DFT results

orthorhombic InMg2N4Sb (Pmn21) by r2SCAN => bulk elastic modulus 131 GPa
cubic BaF6Ti (Fm-3m) by r2SCAN+U+rVV10, without spin-orbit coupling, averaged at 300 K, over all directions => direction-averaged hole mass 14.02 mₑ
monoclinic O6PbTi2 (C2/m) by r2SCANh, of the electrons alone, at long wavelengths => birefringence 0.163, refractive index n 2.416
fcc Y, (1 1 1)-oriented surface by r2SCAN => workfunction 3.32 eV; vs experiment: Y (P63/mmc): work function 3.1 eV (photoelectric measurement)
trigonal GeMgO6Te (P312) by HSE06 => V/N 10.8 Å^3/atom
tetragonal AlBi3In2 (I-4m2) by r2SCAN+rVV10 => phonon MFP at 50% of cumulative κ_L at 300 K from the Boltzmann transport equation with r2SCAN 105.3 nm, Γ_4ph/Γ_total of heat-carrying phonons (r2SCAN+vdW, 300 K) 41.8 %
alpha-BiO4Ta, gap: own, wavelength: 365, pitch: 164, height: 292 by Meep, on r2SCAN => metalens zone efficiency at 365 nm 85 %
tetragonal Al4CaRhSi2 (P4/mmm) by r2SCAN => highest zone-centre vibrational wavenumber excluding the longitudinal-optical (LO) shift 452 cm-1, wavenumber of the softest optical phonon 104 cm-1, ν(Ca) for oscillation in unison with its own images 150.8 cm-1
CdAlSbTe (R3m) by Boltzmann equation in r2SCAN => off-diagonal fraction κ_OD/κ_L at 300 K (BTE, r2SCAN) 0.55 %, max-to-min anisotropy ratio of the phonon thermal conductivity at 300 K from r²SCAN BTE calculations 1.39, lattice thermal conductivity along the least conductive direction at 300 K (BTE, r2SCAN) 7.01 W/(m·K), average frequency-normalised phonon linewidth at 300 K (Boltzmann transport, r2SCAN) 0.86 %, lattice thermal conductivity (κ_xx + κ_yy + κ_zz)/3 at 300 K in r2SCAN 8.84 W/(m·K)
hexagonal MnS6Ta3 (P6322) by Meep, on r2SCAN+rVV10 => wire grid polarizer contrast ratio at 365 nm 19.4 dB, TM transmittance of the wire-grid polarizer at 365 nm 71 %
Sc4Te3 (I-43d), (100) surface by r2SCAN => E_surf 0.76 J m-2
Nb8Re (I4/mmm), (310) surface by r2SCAN => workfunction 3.95 eV